First-principles data

PBE+D3(BJ)-ATM+SOC gives HfTa in #164 an energy of formation of 0.24 eV per atom.
SevenNet-l3i5 (machine-learned potential) gives cubic K3Bi in Fm-3m a bulk modulus of 12 GPa.
TPSS gives HfNbAlC in #164 a density of states within about 0.2 eV of the Fermi level of 0.322 states/eV per atom.
PET-OMat-S (machine-learned potential) predicts that CrNiP2 in #164 has a shear modulus (Hill average) of 70.98 GPa, a Young's modulus (Hill average) of 185.4 GPa, an elastic constant C11 of 198.4 GPa, an elastic constant C12 of 128.2 GPa, an elastic constant C13 of 129.8 GPa and an elastic constant C33 of 283.3 GPa.
DFT-PBEsol gives SnZnSSe in P4/mmm (on the lattice of PbZnSSe) a density of states within about 0.2 eV of the Fermi level of 0.233 states/eV per atom and a mean Fermi velocity of 8.039 10⁵ m/s.
DFT-PBE predicts that BiTaTe4 in #187 (remark: doubtful: it includes the strain energy of another functional's geometry) has an energy of formation of -0.03 eV per atom.
PET-MAD-S 1.6 (machine-learned potential) gives IrNi3Si8 in #166 (biaxial ε∥ = -1.2%, (0001) plane) an energy relative to the unstrained cell of 3.446 meV/atom and a mean in-plane stress, positive in tension of -3.562 GPa.
DFT-PBE gives HfNiGe in #216 (biaxial ε∥ = +1%, (001) plane) (remark: without LO-TO splitting) a top optical phonon of 235 cm⁻¹.
DFT-PBEsol predicts that TiMg in #221 has a density of 3.263 g/cm³, a mean distance to the nearest neighbour of 2.879 Å, a lattice constant a of 3.324 Å and a shortest distance from Ti to another atom of 2.879 Å.
WC gives ordered InCl0.5Br0.5 in #166 a bulk modulus of 24 GPa.
DFT-PBEsol gives BaSr2Nb3O9 in #123 an energy of formation of -2.99 eV per atom.
PBE+U gives BaGdAgTe3 in Cmcm a volume of 33.3 Å³ per atom.
DFT-PBE gives NaScHf2O6 in #121 (at a pressure of 4 GPa) a volume of 12.4 Å³ per atom.
TPSS predicts that ScInAl2O6 in R3 has a mean electron mass of 0.40 electron masses.
DFT-PBE predicts that Sn5SSeTe3 in I4mm has a lattice constant a of 4.430 Å, a lattice constant c of 31.37 Å, a density of 5.865 g/cm³, a mean distance to the nearest neighbour of 2.939 Å, a shortest distance from Se to its first shell of neighbours of 2.816 Å and a longest distance from Se to its first shell of neighbours of 3.321 Å.
DFT-PBEsol gives TlLuS2 in #166 (ε_[0001] = +1%, uniaxial) a lattice constant a of 3.860 Å, a lattice constant c of 22.39 Å, a density of 7.648 g/cm³, a mean distance to the nearest neighbour of 2.797 Å, a shortest distance from Lu to its first shell of neighbours of 2.673 Å and a longest distance from Lu to its first shell of neighbours of 2.673 Å. In the lab, unstrained TlLuS2 (alpha-NaFeO2 type, R-3m) shows a = 3.98, c = 22.59 Å.
PET-MAD-S 1.6 (machine-learned potential) gives GeGa2Te4 in R-3m a volume of 27.0 Å³ per atom.
PET-OMat-S (machine-learned potential) predicts that ordered Cs0.75Rb0.25Cl in #65 (ε_[010] = -1%, uniaxial) has an energy relative to the unstrained cell of 0.372 meV/atom and a uniaxial stress, positive in tension of -0.329 GPa.
MEAM (force field) gives Ni2Cu3 in I4/mmm (+3% uniaxial strain along [110]) a volume of 11.5 Å³ per atom.
DFT-PBEsol gives Ag3Sb in #25 (biaxial ε∥ = +0.5%, (001) plane) a volume of 18.9 Å³ per atom. Experimentally, unstrained Ag3Sb (Pmm2) has a volume of 18.69 Å³/atom (diffraction).
DFT-PBE gives rock-salt CdTe in Fm-3m a bulk modulus of 47 GPa. In the lab, CdTe (Fm-3m) shows a bulk modulus of 68.7 GPa (6-coordinate, high-pressure phase).
DFT-r2SCAN gives NaTaS3 in #9 (at a pressure of 2 GPa) a calculated band gap of 0.40 eV.
DFT-PBEsol predicts that chalcopyrite CuTlSe2 has a volume of 25.2 Å³ per atom. In experiments on it, the volume is 24.81 Å³/atom (diffraction).
DFT (LDA) predicts that TiReSe4 in P-6m2 has a density of states within about 0.2 eV of the Fermi level of 0.755 states/eV per atom and a largest spin moment on one atom of 0.000 μB.
DFT-r2SCAN gives Mo2RhPt in #25 (biaxial ε∥ = -1.6%, (100) plane) a density of states within about 0.2 eV of the Fermi level of 0.777 states/eV per atom.
SevenNet-0+D3(BJ) (machine-learned potential) gives InB6N7 in #42 a volume of 10.2 Å³ per atom.
DFT-PBEsol gives SnCdGe2P4 in #8 a density of states within about 0.2 eV of the Fermi level of 0.374 states/eV per atom.
DFT-PBE predicts that LuYO3 in #156 (ε_[11-20] = -0.5%, uniaxial) has a volume of 13.4 Å³ per atom.
DFT-PBEsol gives ScAl3N4 in Pm-3m (+3% uniaxial strain along [110], other dimensions held) a mean distance to the nearest neighbour of 2.094 Å, a shortest distance from Al to its first shell of neighbours of 2.094 Å and a longest distance from Al to its first shell of neighbours of 2.126 Å.
GLLB-SC gives InAl2P3 in #156 (at a pressure of 8 GPa) a calculated smallest direct gap of 3.267 eV.
rev-vdW-DF2 predicts that Sn2SSe in Pmc21 has an energy relative to the Pmn21 order of 1.516 meV/atom.
DFT-PBEsol predicts that NbGe2 in I4/mmm (started as Immm) has a calculated band gap of 0.00 eV. Measurements on NbGe2 (CrSi2 type, P6222) find a band gap of 0 eV (metallic, no gap).